Calculated properties

With GFN1-xTB (tight binding), we obtain for GaAl2P2As (P3m1) (+1% uniaxial strain along [11-20]) a volume of 22.0 Å³/atom. Calculations on ordered Cs0.5K0.25Rb0.25CaSb (I4mm) with DFT-LDA yield a volume of 38.6 Å³/atom. With WC, we obtain for zinc-blende CdSe (F-43m) (+1% axial strain in the [110] direction) a volume of 28.1 Å³/atom. As measured, unstrained CdSe (P63mc) has a volume of 28.05 Å³/atom (diffraction). With DFT (PBEsol), we obtain for PbCl2 (P21/m) (+1.5% biaxial strain parallel to (100)) a volume of 29.2 Å³/atom. In the lab, unstrained PbCl2 (Pnma) shows a volume of 25.91 Å³/atom (diffraction). Calculations on Ta5W (C2/m) with DFT (r2SCAN) yield a volume of 17.6 Å³/atom. With DFT (r2SCAN), we obtain for GaInAsSb (P3m1) a volume of 28.7 Å³/atom. Calculations on Ga3AlSbP2N (Pmm2) with hybrid DFT (HSE06) yield a volume of 19.1 Å³/atom. With PET-OMat-S (machine-learned potential), we obtain for InGaN2 (P-4m2) a volume of 13.8 Å³/atom. With rev-vdW-DF2, we obtain for Cs2LiInCl6 (Fm-3m) (at 1 GPa) a volume of 26.7 Å³/atom. As measured, Cs2LiInCl6 (R-3m) at ambient pressure has a volume of 28.02 Å³/atom (diffraction). Calculations on CaIn2O4 (Fd-3m) with DFT (r2SCAN) yield a volume of 14.3 Å³/atom. Calculations on Ba2In6BiSb (Amm2) with vdW-DF2 yield a volume of 39.9 Å³/atom. Calculations on CaTlSbBr2Cl4 (C2) (+1.5% axial strain in the [001] direction) with MACE-MPA-0 (machine-learned potential) yield a volume of 36.9 Å³/atom. Calculations on Ta2CrRuN2 (P4mm) with PET-OMat-S (machine-learned potential) yield a volume of 11.7 Å³/atom. Calculations on Hf2PbN (P63/mmc) with DFT (PBEsol) yield a volume of 16.9 Å³/atom. Calculations on In2Al2PBi3 (P-4m2) with DFT (PBEsol) yield a volume of 31.6 Å³/atom. With SevenNet-l3i5 (machine-learned potential), we obtain for ZnTe (I4/m) a volume of 35.8 Å³/atom. In experiments on ZnTe (F-43m), the volume is 28.22 Å³/atom (diffraction). With PBEsol+SOC, we obtain for LaAg2Al2 (I4/mmm) a volume of 20.9 Å³/atom. With DFT (r2SCAN), we obtain for ScIn2N3 (P-3m1) (-0.5% biaxial strain parallel to (0001)) a volume of 12.2 Å³/atom. Calculations on La3AlC (Pm-3m) with N12-SX yield a volume of 28.7 Å³/atom. With DFT (r2SCAN), we obtain for CuAuAgIn (P42/mmc) a volume of 16.9 Å³/atom. Calculations on Li2BeSi (F-43m) with SCAN yield a volume of 11.8 Å³/atom. With DFT (PBEsol), we obtain for ordered Sc0.25In0.375Ga0.375N (P3m1) a volume of 13.6 Å³/atom. Calculations on Pd4Si (Cmmm) with PET-MAD-S 1.6 (machine-learned potential) yield a volume of 15.2 Å³/atom. Calculations on LiO (C2/m) with PET-MAD-S 1.6 (machine-learned potential) yield a volume of 8.8 Å³/atom. Measurements on LiO (P63/mmc) find a volume of 8.47 Å³/atom (diffraction).